First-principles data

Formula, Space group, Case, Theory, Remark, Result, experiment
hexagonal WMoS₄, "P6̄m2, hexagonal", -, HSE06+D3, -, E_f -0.94 eV per atom, -
rhombohedral Ge₂Te₃, "R3̄m, rhombohedral", spin-orbit: if heavy, "Eliashberg theory (on r²SCAN's linear response, with PBEsol's spin-orbit correction)", -, "ω_log (r2SCAN, with any SOC correction) 7.2 meV; London magnetic penetration depth of the defect-free crystal (r2SCAN plus any SOC correction) 72 nm; r2SCAN superconducting coherence length in the clean limit, including any spin-orbit correction 62 nm; superconducting gap variation across the Fermi surface (r2SCAN, SOC-corrected where applicable) 18 %; λ⟨ω²⟩ (r2SCAN, with any SOC correction) 94 meV²", -
ZrTaB4, P6/mmm, -, anisotropic Eliashberg theory in r²SCAN, -, Tc within anisotropic Migdal-Eliashberg theory at the r2SCAN level 0.6 K, -
MgZn4S5, P3m1, (11-20) surface, r²SCAN, -, specific surface energy 0.51 J/m², -
tetragonal ZnSb₂, "P4₁2₁2, tetragonal", temperature: 300, r²SCAN, -, lattice contribution to the c-axis thermal conductivity at 300 K from Boltzmann transport theory at the r2SCAN level 5.12 W/(m K), -
tetragonal Cu₄Ga₃AlSe₈, "P4̄, tetragonal", -, r²SCAN, -, calculated band gap 0.76 eV, -
cubic GaAl₃As₄, "P4̄3m, cubic", -, "derived from AMSET without the carriers' screening of phonons (r²SCAN's bands fitted to HSE06's, with spin-orbit coupling), and from the phonons' Boltzmann equation (r²SCAN)", -, p-type zT_max at 900 K with κ_lat extrapolated from 300 K 0.25, -
GeSi7O16, P3121, -, r²SCAN, -, E_f -2.86 eV per atom, -
rhombohedral WBSe₃, "R3m, rhombohedral", temperature: 300, r²SCAN+rVV10, -, "isotopically pure average lattice thermal conductivity at 300 K (r2SCAN, BTE) 75.69 W/(m K); relative weight of four-phonon processes in the scattering of heat-conducting phonons at 300 K (r2SCAN Boltzmann transport) 3.1 %; phonon mean-free-path at a normalised accumulated thermal conductivity of 0.5 at 300 K (Peierls–Boltzmann equation, r²SCAN) 161.1 nm", -
orthorhombic InGa₂N₃, "Cmc2₁, orthorhombic", -, the Wannier-Mott model (on r²SCAN's masses and permittivity), by the Wannier-Mott model, calculated excitonic binding energy entering the optical bandgap 0.03 eV, -
rhombohedral Ga₄Ge₃SiSe₄, "R3̄m, rhombohedral", -, HSE06, -, calculated band gap 1.20 eV, -
Y3Bi2Te, Immm, -, "Ziman's formula (on r²SCAN's electron-phonon coupling, with PBEsol's spin-orbit correction)", -, "d ln ρ_e-ph/dT at T = 300 K (r2SCAN, SOC-corrected where applicable) 0.350 % per K", -
TiB12, Fm-3m, (110) surface, r²SCAN, -, specific surface energy 2.25 J/m², -
monoclinic Cu₃In₂CmO₆, "C2/m, monoclinic", -, r²SCAN+U, -, bulk modulus K 128 GPa, -
LaNiSbO6, P312, -, r²SCAN, -, r2SCAN-calculated ε_inf 5.36, -
orthorhombic WBO₄, "Amm2, orthorhombic", -, r²SCAN+U, -, modulus of rigidity (G) 120 GPa; tensile modulus 297 GPa, -
monoclinic ThTeSe₂, "P2₁/m, monoclinic", -, HSE06, -, calculated band gap 1.09 eV, -
orthorhombic CrVO₄ (chromium vanadate), "Cmmm, orthorhombic", -, r²SCAN, -, volume 9.6 Å³ per atom, CrVO4 (Cmcm): volume = 11.38 Å³/atom (diffraction)
hexagonal LaWB₄, "P6/mmm, hexagonal", -, r²SCAN, -, volumetric mass density 9.40 g/cm^3; energy relative to competing phases 181 meV/atom; cohesive energy per atom 6.45 eV per atom; density of states at the Fermi level 0.32 per eV per atom, -
trigonal Fe₃GaAsTe₃, "P3̄m1, trigonal", -, r²SCAN, -, volumetric mass density 6.22 g/cm^3; cohesive energy per atom 3.46 eV per atom; density of states at the Fermi level 0.24 per eV per atom, -
orthorhombic Cu₂In₃Sn(010) surface, "Fmm2, orthorhombic", -, r²SCAN, -, specific surface energy 0.56 J/m², -
GeTe, P63mc, carriers: holes, "HSE06 with spin-orbit coupling where it matters, at 300 K", -, HSE06 density-of-states hole mass m_dh 0.56 m₀, -
delta′-dititanium nitride, -, -, r²SCAN, -, "plasma frequency anisotropy ω_p,mid/ω_p,max along the principal axes 1; flat-surface solar absorptance 43 %; daylight transmittance at a film thickness of 10 nm 23 %; −Re(ε)/Im(ε) at a wavelength of 633 nm 0.01; R at 633 nm 54 %; polarised reflectance contrast ΔR at 633 nm 5 points", -
Sc3HfTiN5, R3m, -, PBEsol, -, volumetric mass density 6.65 g/cm^3; energy relative to competing phases 27 meV/atom; density of states at the Fermi level 0.24 per eV per atom, -